DFT results

CaMoO3 in Cmcm was studied in GGA-PBEsol, where its largest Ca–ligand distance in the first coordination shell equals 2.523 angstrom.
SnGeO4 in Cmmm (+1.5% shear strain between [010] and [001]) was studied in GGA-PBE, where its strain energy per atom equals 0.549 meV/atom and its shear stress component equals 1.050 GPa.
Within GGA-PBEsol, GeSiN2O in P21 (+2% uniaxial strain along [010]) is found to have a strain energy per atom of 3.864 meV/atom and a σ (uniaxial, tension positive) of 5.122 GPa.
MoSSe in P-6m2 was studied in PBE+D3(BJ), where its V/N equals 18.4 Å³/atom.
NbSiC2 in P3m1 was studied in GGA-PBE, where its formation energy from the elements equals 0.05 eV atom⁻¹.
Within r²SCAN, Cu2InAlO4 in C2/m (-1% biaxial strain in the (001) plane) is found to have a theoretical electronic band gap of 1.32 eV.
Within r²SCAN+D3(BJ), Al3As2Sb in P3m1 (+1% biaxial strain in the (0001) plane, other dimensions held) is found to have a direction-averaged hole mass mh (harmonic mean) of 0.302 m₀, a strain energy per atom of 2.517 meV/atom and a mean in-plane stress σ∥ (positive = tensile) of 1.650 GPa.
Within GGA-PBEsol, Sn9Si7 in Cm (+2.4% biaxial strain in the (001) plane) is found to have a cell length a of 8.784 angstrom, a cell length b of 8.756 angstrom, a c lattice constant of 11.83 angstrom, a ρ of 4.617 g/cm^3, an average nearest-neighbour interatomic distance of 2.586 angstrom and a smallest first-neighbour distance of silicon of 2.430 angstrom.
Na6Cl5I in Cmmm was studied in GGA-PBEsol, where its electron effective mass equals 0.36 m₀.
Within r²SCAN, a sheet of NbMoS4 (+2% uniaxial strain in its plane, at right angles to a shortest lattice vector) is found to have a theoretical electronic band gap of 0.00 eV.
Within SevenNet-0+D3(BJ) (machine-learned potential), TiSiO4 in F-43m (remark: without LO-TO splitting) is found to have a highest Γ-point phonon frequency of 1070 cm⁻¹.
Within PET-MAD-S 1.6+D3(BJ) (machine-learned potential), TiSnS4 in P-3m1 (remark: without LO-TO splitting) is found to have a highest Γ-point phonon frequency of 385 cm⁻¹.
Within r²SCAN, Rb3FeAs2O8 in C2/m is found to have a net magnetization of 0.00 μ_B/atom.
Ti3Nb3C4Si2 in P3m1 was studied in GGA-PBEsol, where its formation energy from the elements equals -0.79 eV atom⁻¹.
Within GGA-PBEsol, GaAlP2 in P-4m2 (-1.5% uniaxial strain along [100]) is found to have a lowest optical phonon frequency at Γ (imaginary shown as negative) of 114.7 cm⁻¹ and a ⟨ε∞⟩ of 9.434.
TeO3 in R-3c (at 5 GPa) was studied in PBE+D3(BJ), where its V/N equals 11.7 Å³/atom. As measured, TeO3 (R-3c) at ambient pressure has a volume of 11.35 Å³/atom (diffraction).